DFT results

ZnGaInO₄ in R3m, (11-20) slab, film 6.6 angstroms in thickness by PBEsol+D3(BJ) => calculated lowest direct band-gap energy E_dir 1.768 eV; vs experimental value: bulk ZnGaInO4 (R-3m): band gap 3.27 eV (powder, optical gap)
alpha-quartz SiO2 in P3121, Ge substituting for Si, 1 in 9 by DFT-PBE => substitutional energy 3.71 eV
ordered InTe₀.₂₅S₀.₇₅ in Pm by PET-OMAD-S (machine-learned potential) (remark: doubtful: it relaxed to a cell whose proportions differ from the given one's by over 8%) => mean atomic volume 25.3 Å³ per atom
SbBr3 in C2/m by PBE+D3(BJ) => incompressibility 12 GPa
orthorhombic Ni₃Ta, (001) slab, film 4.5 angstroms in thickness by DFT-r2SCAN => electronic density of states near the Fermi level (within about 0.2 eV) 0.777 states/eV per atom
ordered Hf₀.₅Ti₀.₅O₂ in P2/c by DFT-PBE => average bond length from Hf to its 6 closest atoms 2.075 Å
Bi₂Rb in Fd-3m, Cs incorporated on the Rb sublattice, 1/8 substitution by PET-OMat-S (machine-learned potential) => substitutional energy 0.01 eV
GaSe, As incorporated on the Se sublattice in a sheet, 1/18 substitution by DFT-PBE => electron affinity χ 5.49 eV
InGaAlP3 in P3m1, (11-20) surface, 4.0 Å film by DFT-PBE => IP 5.71 eV
Mo2S3Se in Cm, sheet, 2 layers by HSE06@PBE (remark: doubtful) => electron affinity χ 3.56 eV
BiSbSe₂Te in R3m by SevenNet-0+D3(BJ) (machine-learned potential) (remark: without LO-TO splitting) => ω_max(Γ) 175 cm⁻¹; vs experimental value: highest zone-centre phonon 186.6 cm⁻¹ (5 K, polarised Raman scattering)
L12 AuCu₃ in Pm-3m, (111) slab, film 6.6 angstroms in thickness by DFT-PBE => E_vac − EF 4.93 eV